DFT-PBE predicts that Al3Ti (space group Pmm2, orthorhombic) has an isotropic aggregate V_S of 4.371 km/s and a Debye temperature from elastic wave velocities of 569.3 K. In the lab, Al3Ti (I4/mmm) shows a Debye temperature of 681 K (single crystal, 295 K, from elastic constants, ultrasonic velocities).
PET-OMat-S (machine-learned potential) predicts that As4Cd2GeSn (space group Aem2, orthorhombic) has an isotropic aggregate V_S of 2.037 km/s and a Debye temperature from elastic wave velocities of 222.4 K.
DFT-PBE gives NaCl-type MgSe an isotropic aggregate V_S of 3.185 km/s and a Debye temperature from elastic wave velocities of 381.4 K.
DFT-PBE predicts that CdMgO4Zn2 (space group Amm2, orthorhombic) has an isotropic aggregate V_S of 2.438 km/s and a Debye temperature from elastic wave velocities of 339.5 K.
PET-OMAD-S (machine-learned potential) gives Au2In3Sn (space group R-3m, rhombohedral) (ordered R-3m structure with 50% unlike-atom pairs) an isotropic aggregate V_S of 1.112 km/s and a Debye temperature from elastic wave velocities of 130.8 K.
DFT-PBEsol gives ordered Ge0.375Si0.625 (space group Pmm2, orthorhombic) an isotropic aggregate V_S of 4.027 km/s and a Debye temperature from elastic wave velocities of 481.2 K.
DFT-PBEsol gives Al3As2Sb (space group I-4m2, tetragonal) an isotropic aggregate V_S of 2.987 km/s and a Debye temperature from elastic wave velocities of 338.8 K.
DFT-PBEsol gives GeHfO8Si2 (space group C2/m, monoclinic) an isotropic aggregate V_S of 4.747 km/s and a Debye temperature from elastic wave velocities of 746.3 K.
DFT-PBE predicts that AlInPSb (space group Pmm2, orthorhombic) has an isotropic aggregate V_S of 2.574 km/s and a Debye temperature from elastic wave velocities of 281.0 K.
DFT (LDA) predicts that Al2As3In2Sb (space group Pm, monoclinic) has an isotropic aggregate V_S of 2.517 km/s and a Debye temperature from elastic wave velocities of 280.6 K.
DFT-PBE predicts that TiSiO4 (space group Cmmm) has an isotropic aggregate V_S of 5.909 km/s and a Debye temperature from elastic wave velocities of 926.3 K.
DFT-PBEsol gives GeSi7 (space group Pm) an isotropic aggregate V_S of 4.650 km/s and a Debye temperature from elastic wave velocities of 562.0 K.